tetragonal Ga3InBa (I4mm) was studied in r2SCAN, where its width of hyperbolic range equals 0.00 eV and its mean interband ε2 from 800 to 2500 nm equals 30.

tetragonal ReK2Cl5F (I4mm) was studied in r²SCAN+rVV10, where its sizes of spin moments (with spin-orbit coupling, Re) equals 1.31 μB.

Within r2SCAN, tetragonal InAuZrSc (P4mm) is found to have a shear modulus of 39.1 GPa, a Young's modulus of 104 GPa, a Poisson ratio of 0.33, a density of 8.96 g/cm³, a hydrostatic bulk modulus of 100 GPa and a universal anisotropy index of 1.2.

orthorhombic NiLuGe (Pnma) was studied in r2SCAN, where its elastic constant (C44) equals 85.4 GPa, its elastic constant (C55) equals 72.5 GPa and its elastic constant (C66) equals 61.9 GPa.

Ca2Pd3PtGa4 (P-4m2) was studied in r2SCAN, where its states at Fermi level with spin-orbit coupling equals 0.50 per eV per atom.

Within r2SCAN, orthorhombic Al3Y2 (Fdd2) is found to have an elastic constant (C11) of 141 GPa, an elastic constant (C12) of 50.2 GPa, an elastic constant (C13) of 29.8 GPa, an elastic constant (C22) of 121 GPa, an elastic constant (C23) of 50.2 GPa and an elastic constant (C33) of 144 GPa.

tetragonal Ru4ZrHf5 (P4/mmm) was studied in r2SCAN, where its unscreened plasma energy of free electrons equals 3.49 eV, its least unscreened plasma energy over polarisations equals 2.34 eV, its lowest plasmon equals 13.16 eV, its sunlight absorbed by an opaque piece equals 44 %, its daylight through a 10 nm film equals 21 % and its width of hyperbolic range equals 0.00 eV.

L21 SnPd2Tm was studied in r2SCAN, where its volume equals 19 Å³/atom. In experiments on it, the volume is 19.14 Å³/atom (diffraction).

cubic InCo3B (Pm-3m) was studied in r2SCAN, where its field gradient Vzz (Co) equals -6.73 ×10²¹ V/m², its field gradient's asymmetry (Co) equals 0.27, its quadrupole coupling size (Co) equals 68.4 MHz, its highest NQR line (Co) equals 14.5 MHz, its field gradient Vzz (In) equals 1.27 ×10²¹ V/m² and its field gradient's asymmetry (In) equals 0.00.

Within r²SCAN shifted to the HSE06 gap, monoclinic CsF4 (P21/c) is found to have a refractive index at 589 nm (at 32° from c) of 1.37, a refractive index at 589 nm (along b) of 1.70 and a refractive index at 589 nm (at 10° from a) of 2.19.

Within r2SCAN, tetragonal Cu2RhFe (I-4m2) is found to have a formation energy of 0.0 eV/atom.

Within r²SCAN+rVV10, monoclinic Ca4Mg[B4O6(OH)6](CO3)2 (C2/m) is found to have an electrons per atom (filled shells, H 1s) of 0.4, a band centre from the valence band top (filled shells, H 1s) of -6.42 eV, an electrons per atom (filled shells, B 2p) of 1.0, a band centre from the valence band top (filled shells, B 2p) of -5.32 eV, an electrons per atom (filled shells, C 2p) of 1.3 and a band centre from the valence band top (filled shells, C 2p) of -5.69 eV.

Within r²SCAN+rVV10, rhombohedral SnSb2Te4 (R-3m) is found to have a shear modulus of 22.7 GPa, a Young's modulus of 55.4 GPa, a Poisson ratio of 0.22, a density of 6.37 g/cm³, a hydrostatic bulk modulus of 31.0 GPa and a universal anisotropy index of 1.8. In the lab, it shows a density of 6.493 g/cm³ (trigonal, calculated from lattice parameters) and a bulk modulus of 31.6 GPa (300 K, high-pressure powder XRD).

Within HSE06, NaBaFe2F9 (P21/c) is found to have a calculated least direct gap of 5.27 eV.

trigonal Ag2Pt3Ni (P-3m1) was studied in r2SCAN, where its wavelength (dip in reflectance) equals 410 nm and its reflectance (dip in reflectance) equals 50 %.

monoclinic GdNa2KI6 (C2) was studied in r²SCAN+rVV10, where its effective density of valence states at 300 K equals 7.2e+19 per cm³, its distance to the next valence band of its spin equals 0.01 eV and its distance to the valence top of the other spin equals 0.08 eV.

Within r²SCAN+rVV10, tetragonal Al2MgTe4 (P-42m) is found to have an electron mass (in the ab plane) of 0.42 m_e and an electron mass (along c) of 0.33 m_e.

hexagonal La4P3Te (P63/mmc) was studied in r²SCAN+rVV10, where its reflectance (450 nm) equals 33 %, its reflectance (550 nm) equals 34 %, its reflectance (633 nm) equals 33 % and its reflectance (650 nm) equals 32 %.

orthorhombic ZnNi2P (Pnma) was studied in r2SCAN, where its permittivity at 633 nm (ε1) equals 2.2 and its permittivity at 633 nm (ε2) equals 18.

monoclinic InPd2Ca2 (C2/c) was studied in r2SCAN, where its resistivity times mean free path along worst axis equals 42.6 ×10⁻¹⁶ Ω m².

Within r2SCAN, orthorhombic Pd3Ba2As3 (Immm) is found to have a mean interband ε2 from 800 to 2500 nm of 17.

Within r2SCAN, rhombohedral U3ThTl2O12 (R-3m) is found to have a formation energy of -3.0 eV/atom.

Within r²SCAN+U+rVV10 shifted to the HSE06 gap, MgCo5MnO12 (P1) is found to have a refractive index at 589 nm (perpendicular to the ab plane) of 2.39, a refractive index at 589 nm (at 10° from a) of 3.04 and a refractive index at 589 nm (at 40° from b) of 3.05.

orthorhombic Ni3Er2B6 (Cmmm) was studied in r2SCAN, where its interband ε2 (3 eV) equals 12 and its interband ε2 (5 eV) equals 6.1.

orthorhombic HfY2O5 (Pnma) was studied in r²SCAN shifted to the HSE06 gap, where its refractive index at long wavelengths equals 1.93, its electronic permittivity equals 3.71, its refractive index at 589 nm equals 1.96, its birefringence at long wavelengths equals 0.004, its birefringence at 589 nm equals 0.006 and its Abbe number equals 45.

Within r2SCAN, tetragonal FeMnLaGe2 (I-4m2) is found to have a volume of 19 Å³/atom.

La2GaSb (Cmcm) was studied in r²SCAN+rVV10, where its states at the Fermi level per eV per atom of its element (La 5d) equals 0.56, its states at the Fermi level per eV per atom of its element (La 4f) equals 0.048, its states at the Fermi level per eV per atom of its element (Ga 4s) equals 0.005, its states at the Fermi level per eV per atom of its element (Ga 4p) equals 0.44, its states at the Fermi level per eV per atom of its element (Sb 5s) equals 0.002 and its states at the Fermi level per eV per atom of its element (Sb 5p) equals 0.085.

Within r2SCAN, trigonal TiTlSbO6 (P312) is found to have a nearest neighbours (Ti–O) of 1.96 Å, a nearest neighbours (Sb–O) of 1.98 Å and a nearest neighbours (Tl–O) of 2.29 Å.

orthorhombic In3PdSr4 (Pmm2) was studied in r2SCAN, where its mean Bader charge (Sr) equals 1.31 e, its mean Bader charge (Pd) equals -1.51 e and its mean Bader charge (In) equals -1.24 e.

BaCaZn17 (R3m) was studied in r2SCAN, where its mean Bader basin volume (Ba) equals 23.9 Å³, its mean Bader basin volume (Ca) equals 14.5 Å³ and its mean Bader basin volume (Zn) equals 16.3 Å³.

hexagonal Ni4CeB (P6/mmm) was studied in r2SCAN, where its mean Bader charge (Ce) equals 1.43 e, its mean Bader charge (Ni) equals -0.27 e and its mean Bader charge (B) equals -0.34 e.

tetragonal BiZrHf (I4mm) was studied in r2SCAN, where its colour CIELAB (L*) equals 79, its colour CIELAB (a*) equals 0.00, its colour CIELAB (b*) equals -3 and its colour CIELAB (C*) equals 3.